{"compound": "TlKCl2", "space_group": "R-3m", "method": "DFT-r2SCAN", "volume [Å³/atom]": 32.2}
{"compound": "CsRbNa2Ti2O6", "space_group": "Amm2", "system": "+2.4% uniaxial strain along [100]", "method": "MACE-MPA-0 (machine-learned potential)", "volume [Å³/atom]": 16.3}
{"compound": "Sc2InAlN4", "space_group": "P4mm", "method": "PET-MAD-S 1.6 (machine-learned potential)", "volume [Å³/atom]": 11.0}
{"compound": "wurtzite CdSe", "space_group": "P63mc, no. 186", "system": "-2% biaxial strain in the (10-10) plane", "method": "PET-OMat-S (machine-learned potential)", "volume [Å³/atom]": 29.3, "experimental value": "unstrained CdSe (P63mc): volume = 28.05 Å³/atom (diffraction)"}
{"compound": "intermetallic LaCoZn", "space_group": "P-6m2, no. 187", "method": "DFT-r2SCAN", "remark": "doubtful: a missing or small moment may come from starting with too little spin, or none", "volume [Å³/atom]": 20.6}
{"compound": "intermetallic ZnSc2Hf", "space_group": "P4/mmm, no. 123", "method": "r2SCAN+SOC", "volume [Å³/atom]": 20.9}
{"compound": "LaP2O4I", "space_group": "P4/mmm, no. 123", "method": "MACE-MPA-0 (machine-learned potential)", "volume [Å³/atom]": 15.3}
{"compound": "CuC2P3", "space_group": "Cmcm, no. 63", "method": "rVV10", "volume [Å³/atom]": 16.9}
{"compound": "cubic CaGeO3 perovskite", "method": "DFT-HSE06", "volume [Å³/atom]": 10.4, "experimental value": "CaGeO3 (Pnma): volume = 10.32 Å³/atom (diffraction)"}
{"compound": "cobalt aluminum gallium germanide Co4Al3GaGe4", "space_group": "I4mm, no. 107", "method": "DFT-r2SCAN", "volume [Å³/atom]": 14.1}
{"compound": "zirconium indium boride Zr3InB4", "space_group": "Pmmm, no. 47", "method": "DFT-r2SCAN", "volume [Å³/atom]": 13.2}
{"compound": "cadmium tin selenide Cd3SnSe4", "space_group": "I-42m, no. 121", "method": "MACE-MPA-0 (machine-learned potential)", "volume [Å³/atom]": 32.6}